* K2MnTe2 (Ibam): HSE06 calculated least direct gap 3.43 eV, calculated band gap with spin-orbit coupling 3.15 eV
* RbAuThS3 (Cmcm): r²SCAN+rVV10 hole mass (along a) 0.56 m_e, hole mass (along c) 1.9 m_e
* VP4 (C2/c): r²SCAN elastic constant (C44) 19.6 GPa, elastic constant (C55) 71.7 GPa, elastic constant (C66) 108 GPa, elastic constant (C15) 23.3 GPa, elastic constant (C25) -0.7 GPa, elastic constant (C35) 34.9 GPa
* NiPSe3 (R-3): r²SCAN+rVV10 energy above hull 0.0 meV/atom, cohesive energy 3.59 eV/atom, density 5.07 g/cm³
* RbPbBeBr5 (C2/c): r²SCAN+rVV10 calculated least direct gap with spin-orbit coupling 2.92 eV
* Ba2ScAlS5 (Cmc21): r²SCAN+rVV10 bulk modulus 50 GPa
* Ca2MgSn2 (P4/mbm): r²SCAN formation energy -0.6 eV per atom
* NaBaPO4 (P3m1): r²SCAN nearest neighbours (P–O) 1.52 Å, nearest neighbours (Na–O) 2.24 Å, nearest neighbours (Ba–O) 2.60 Å
* InSnSb (P63mc): HSE06 calculated band gap with spin-orbit coupling 0.00 eV
* C15 CaAl2: r²SCAN formation energy -0.4 eV per atom; vs experimental value: formation enthalpy = -100 kJ/mol
* CrMnNi6 (P4/mmm): r²SCAN shear modulus 105 GPa, Young's modulus 266 GPa, Poisson ratio 0.27, density 8.62 g/cm³, hydrostatic bulk modulus 195 GPa, universal anisotropy index 0.86
* KCu2MoCl8 (P-1): r²SCAN+U+rVV10 electron mass (along b) 1.7 m_e, electron mass (at 7° from the normal to the ab plane) 9.1 m_e, electron mass (at 2° from the normal to the bc plane) 13 m_e
* CeYBiO2 (I4mm): r²SCAN site moments (Ce) 0.75 μB
* AlB2-type YbB2: r²SCAN reflectance (450 nm) 42 %, reflectance (550 nm) 41 %, reflectance (633 nm) 47 %, reflectance (650 nm) 50 %
* TlPaS3 (R-3): r²SCAN+rVV10 shifted to the HSE06 gap calculated onset above band gap 0.28 eV, onset of direct absorption at 10 per μm 2.70 eV, direct absorption at 589 nm 0.15 per μm, efficiency of an ideal solar cell 0.5 μm thick by direct absorption 16.6 %
* SrRuGa4 (Pmma): r²SCAN formation energy -0.4 eV per atom
* C6H8N10O10 (P-1): r²SCAN+rVV10 volume 10 Å³ per atom; vs experimental value: volume = 10.11 Å³/atom (173 K, diffraction)
* Mg2In6Sn (C2/m): r²SCAN states at the Fermi level per eV per atom of its element (In 5s) 0.13, states at the Fermi level per eV per atom of its element (In 5p) 0.35, states at the Fermi level per eV per atom of its element (Sn 5s) 0.072, states at the Fermi level per eV per atom of its element (Sn 5p) 0.53
* KInSiF6 (P312): r²SCAN hole mass (in the ab plane) 3.2 m_e, hole mass (along c) 2.5 m_e
* Ba2MgIn3 (Cm): r²SCAN unscreened plasma energy of free electrons 2.65 eV, least unscreened plasma energy over polarisations 2.29 eV, lowest plasmon 10.17 eV, sunlight absorbed by an opaque piece 45 %, daylight through a 10 nm film 21 %, width of hyperbolic range 0.00 eV
* CsNa2Ca2F7 (I4/mmm): r²SCAN nearest neighbours (Ca–F) 2.23 Å, nearest neighbours (Na–F) 2.28 Å, nearest neighbours (Cs–F) 3.19 Å
* Ti3CrNi12 (P4/mmm): r²SCAN formation energy -0.3 eV per atom
* LaAuSi3 (P2/m): r²SCAN interband ε2 (0.5 eV) 60, interband ε2 (0.75 eV) 40, interband ε2 (1 eV) 29, interband ε2 (1.25 eV) 25, interband ε2 (1.5 eV) 21, interband ε2 (2 eV) 22
* Sr2YCo2GaO7 (Ima2): r²SCAN+U hole mass (along c) 0.73 m_e, hole mass (along b) 1.3 m_e